DFT results

According to DFT (PBE), PdNiAg2 in Pmmm has a largest local magnetic moment (spin contribution) of 0.440 μB.
According to r2SCAN meta-GGA, NaAg2NiF6 in P1 has a largest local magnetic moment (spin contribution) of 1.810 μB.
According to DFT (PBEsol), NbMo₂CrN₄ (niobium molybdenum chromium nitride) in P2/m, monoclinic (+1.5% axial strain in the [100] direction) (remark: doubtful) has a largest local magnetic moment (spin contribution) of 0.465 μB.
At the r2SCAN meta-GGA level, CsMnI₃ (cesium manganese iodide) in P6₃/mmc, hexagonal (biaxially strained by +1% in the (0001) plane) shows a largest local magnetic moment (spin contribution) of 4.463 μB, a strain energy per atom of 0.808 meV per atom and a ⟨σ∥⟩ (tension positive) of 0.284 GPa. When unstrained CsMnI3 (P63/mmc) is measured, the ordered moment is 3.7 μB (powder, for Mn, neutron diffraction).
According to PBE+U, KSrMnO₃ (potassium strontium manganese oxide) in Cmce, orthorhombic has a largest local magnetic moment (spin contribution) of 3.890 μB.
According to PBE+U, Rb₃FeCo₂F₉ (rubidium iron cobalt fluoride) in P6₃/mmc, hexagonal has a largest local magnetic moment (spin contribution) of 3.800 μB.
According to r2SCAN meta-GGA, NaV₂O₅ (sodium vanadium oxide) in Cmcm, orthorhombic has a largest local magnetic moment (spin contribution) of 0.584 μB.
At the r2SCAN meta-GGA level, MgCr₃O₇ (magnesium chromium oxide) in R3̄, rhombohedral shows a largest local magnetic moment (spin contribution) of 2.240 μB.
According to DFT (PBEsol), Li₂MnN₂ (lithium manganese nitride) in P3̄m1, trigonal (+1.5% axial strain in the [11̄00] direction) has a largest local magnetic moment (spin contribution) of 2.503 μB, a strain energy per atom of 1.706 meV per atom and a uniaxial stress (tension positive) of 4.417 GPa.
According to AM05+U, MnIn₂O₄ (manganese indium oxide) in Fd3̄m, cubic (biaxially strained by -0.75% in the (001) plane) has a largest local magnetic moment (spin contribution) of 4.587 μB.
According to HSE06 hybrid DFT, Cs₂MnTe₂ (cesium manganese telluride) in Ibam, orthorhombic has a largest local magnetic moment (spin contribution) of 4.488 μB.
According to DFT (PBEsol), cubic Rb₂MnF₆ (biaxially strained by -1.6% in the (111) plane) has a largest local magnetic moment (spin contribution) of 2.690 μB, a strain energy per atom of 1.497 meV per atom and a ⟨σ∥⟩ (tension positive) of -0.592 GPa.
According to DFT (PBE), the Ni-Pb-Bi compound Ni₂PbBi in Amm2, orthorhombic has a largest local magnetic moment (spin contribution) of 0.000 μB.
According to r2SCAN meta-GGA, Li2Mn9O19 in C2/m has a largest local magnetic moment (spin contribution) of 3.030 μB.
At the DFT (PBE) level, Ti2Ni2In in P42/mnm shows a largest local magnetic moment (spin contribution) of 0.000 μB.
At the r2SCAN meta-GGA level, La₅MnOs₃O₁₆ (lanthanum manganese osmium oxide) in P1̄, triclinic shows a largest local magnetic moment (spin contribution) of 4.370 μB.
At the HSE03 level, Ba2CoMoO6 in Fm-3m (at 5 GPa) shows a largest local magnetic moment (spin contribution) of 2.729 μB. In the lab, Ba2CoMoO6 (Fm-3m) at ambient pressure shows an ordered moment of 2 μB (for Co, 4 K, neutron diffraction).
At the DFT (PBE) level, V₄Si₃Sb₅ in P4̄m2, tetragonal shows a largest local magnetic moment (spin contribution) of 0.000 μB.
According to DFT (PBEsol), MgMnO3 in R-3 has a largest local magnetic moment (spin contribution) of 2.650 μB. Measurements on it find an ordered moment of 2.527 μB (for Mn, 3 K, powder neutron diffraction).
At the r2SCAN meta-GGA level, Mn₃Ag₂GaO₈ (manganese silver gallium oxide) in P2/c, monoclinic shows a largest local magnetic moment (spin contribution) of 3.890 μB.
According to PBE+U, SrCrSiO5 in C2/c has a largest local magnetic moment (spin contribution) of 2.270 μB.
At the DFT (PBE) level, Y₂Ni₁₂P₇ (yttrium nickel phosphide) in P6̄, hexagonal shows a largest local magnetic moment (spin contribution) of 0.000 μB.
According to MS2, NiMn₂SnO₆ (nickel manganese tin oxide) in R3, rhombohedral (+3% (0001) biaxial strain, out-of-plane dimension fixed) has a largest local magnetic moment (spin contribution) of 4.139 μB.
At the PBE+U level, Zn₂Mn₃SbO₈ in P6₃mc, hexagonal shows a largest local magnetic moment (spin contribution) of 4.410 μB.